Task: estimate the r²SCAN+D4 result for γ-CuI (F-43m).
Answer: mean atomic volume 27 Å3/atom
Experimentally, it has a volume of 29.08 Å³/atom (diffraction).

Q: What does MACE-MPA-0 (machine-learned potential) give for Ba4Y4SbAs3 (Amm2)?
A: The speed of sound (shear waves, polycrystal) is 1.791 km/s and the Debye temperature (elastic) is 183.7 K.

Task: estimate the DFT (PBEsol) result for Al₃AsSb₂ (I4̄m2, No. 119).
Answer: computed max. energy gap near EF 0.893 eV and computed energy gap between occupied and unoccupied states 0.893 eV

Q: What does r2SCAN meta-GGA give for AgPb2ClBr4 (C2/m)?
A: The incompressibility is 33 GPa.

Q: What does MACE-MPA-0 (machine-learned potential) give for the Se_Br defect in RbBrCl₂ (P6₃/mmc, No. 194) (substituted fraction x = 1/8)?
A: The substitution energy is 0.7 eV.

Q: What does MS-PBEl give for a neutral Cu vacancy in Ba2NiCu (R3m) (28-atom cell, from the pure elements) (remark: doubtful: it includes the strain energy of another functional's geometry)?
A: The formation energy E_f is 0.3 eV.

Task: estimate the rev-vdW-DF2 result for the Ta_Zr defect in Ga₄V₂Zr (I4/mmm, No. 139) (substituted fraction x = 1/4).
Answer: N(E) within ~0.4 eV of EF 0.503 states/eV per atom

Q: What does DFT (PBEsol) give for the (112̄0) face of Pb₂CGe (R3m, No. 160) (8.1 Å thick film)?
A: The surface energy σ is -0.1 J m-2.

Q: What does r2SCAN meta-GGA give for In₂KF₇ (Cmmm, No. 65) (remark: doubtful)?
A: The directional harmonic mean hole mass ⟨1/mh*⟩⁻¹ is 4.449 m_0.

Q: What does HISS give for a neutral Zn-on-Sr antisite in SrZn2InGa (I4mm) (25-atom cell)?
A: The N(E) within ~0.4 eV of EF is 0.292 states/eV per atom.

Task: estimate the r²SCAN50 result for InSeS (Cm, No. 8) (remark: doubtful: it includes the strain energy of another functional's geometry).
Answer: mixing enthalpy with respect to C2/m InSe₂ and C2/m InS₂ 16.12 meV atom⁻¹

Task: estimate the HSE06 hybrid DFT result for VMgO₃ (Cmcm, No. 63).
Answer: computed energy gap between occupied and unoccupied states 4.027 eV and largest single-site spin moment (m_max) 0.793 Bohr magnetons

Task: estimate the DFT (PBEsol) result for the Te_Bi[0] defect in a sheet of SiBiTe₃ (30 atoms per supercell) (remark: doubtful: the moment doesn't fit the electron count, so bands are partly filled on this k-mesh).
Answer: net magnetic moment of the simulation cell (spin only) 0.505 Bohr magnetons and largest single-site spin moment (m_max) 0.161 Bohr magnetons

Q: What does r2SCAN meta-GGA give for the (1 1 0) face of Sc₅Sb₄S (I4/mmm, No. 139) (11.4 Å thick film)?
A: The work function φ is 4.0 eV.

Q: What does r2SCAN meta-GGA give for the (0001) face of Mo₄W₈V (R3̄m, No. 166) (11.7 Å thick film)?
A: The surface energy σ is 3.5 J m-2.

Q: What does HSE06 hybrid DFT give for the V_Te[0] defect (site 1 of 2) in Mo₆BaTe₆ (P6̄, No. 174) (relative to the pure elements, supercell of 26 atoms) (remark: doubtful: it includes the strain energy of another functional's geometry)?
A: The formation energy E_f is 2.5 eV.